Computed values

## GaAl3O6 in Pm, +1.6% biaxial strain in the (001) plane
DFT-PBEsol results
calculated band gap: 3.06 eV
measured: GaAl3O6 (alloy, R-3c): band gap = 7.88 eV (film, XPS energy-loss onset)

## CsCl-type MnNi
DFT-PBEsol results
density of states within about 0.2 eV of the Fermi level: 0.778 states/eV per atom
spin polarisation near the Fermi level: -65.10 %
largest spin moment on one atom: 3.419 μB

## RuBiO₃ in R3c, No. 161
PET-OMat-S (machine-learned potential) results
elastic constant C44: 71.75 GPa
Poisson's ratio (Hill average): 0.333
longitudinal speed of sound in a polycrystal: 4.744 km/s
transverse speed of sound in a polycrystal: 2.371 km/s
elastic Debye temperature: 342.6 K

## Ti₃SrBa₂O₉ in P4mm, No. 99
PW91 results
volume: 13.0 Å³/atom